DFT results

Formula	Space group	System	Method	Result	experimental value
In2Ga2SSe3	Pm	-	HSE06+D3(BJ)	calculated minimum direct energy gap 1.425 eV; hole effective mass mh* harmonically averaged over directions 0.292 m_0; isotropic shear modulus μ (Hill approximation) 20.97 GPa; Young's modulus (Voigt–Reuss–Hill average) 52.28 GPa; Voigt-Reuss-Hill Poisson ratio ν_VRH 0.247	-
AlB2N2P	I-4m2, tetragonal	-	r2SCAN	calculated minimum direct energy gap 1.596 eV	-
LiCd2GaS4	I-42m, tetragonal	(001) in-plane biaxial strain of -3%	HSE06	calculated minimum direct energy gap 3.004 eV; strain energy per atom 6.746 meV atom⁻¹; mean biaxial stress (tension positive) -1.626 GPa	-
CsAuSe	Cmcm, orthorhombic	-	GW (G₀W₀@PBE)	calculated minimum direct energy gap 3.140 eV	-
La2C2N4ClF	Pm, monoclinic	-	HSE06	calculated minimum direct energy gap 4.843 eV	-
Na2CdPbS2Se2	Fmm2, orthorhombic	-	r2SCAN	calculated minimum direct energy gap 0.691 eV	-
ordered Ge0.25Si0.75O2	C2/m, monoclinic	-	HLE17	calculated minimum direct energy gap 4.303 eV	-
hafnium orthosilicate	I41/amd, tetragonal	(100) in-plane biaxial strain of +1%	HSE06	calculated minimum direct energy gap 7.481 eV	-
Rb2AgInF6	Fm-3m, cubic	-	B1WC	calculated minimum direct energy gap 3.347 eV	-
In3GaN4	P-4m2	-	r2SCAN	calculated minimum direct energy gap 0.188 eV	-
Al6P2As3Sb	P-4m2, tetragonal	-	HISS	calculated minimum direct energy gap 1.851 eV	-
ordered Mg0.5Cd0.5Se	P-4m2, tetragonal	(100) in-plane biaxial strain of +0.75%	HISS	calculated minimum direct energy gap 2.671 eV	-
SrPbMg2O2S2	P3m1, trigonal	-	mBEEF	calculated minimum direct energy gap 3.700 eV	-
ordered Mg0.25Zn0.75Se0.5Te0.5	Pm, monoclinic	same cell size and shape as CdZn3Se2Te2	HSE06	calculated minimum direct energy gap 1.785 eV	-
K5AuCl4	C2/m, monoclinic	-	GW (G₀W₀@HSE06)	calculated minimum direct energy gap 6.119 eV	-
Ba2WO5	Pnma, orthorhombic	uniaxial strain ε = +1% along [001]	DSH	calculated minimum direct energy gap 5.552 eV	unstrained Ba2WO5 (Pnma): band gap 3.9 eV (powder, UV-vis diffuse reflectance)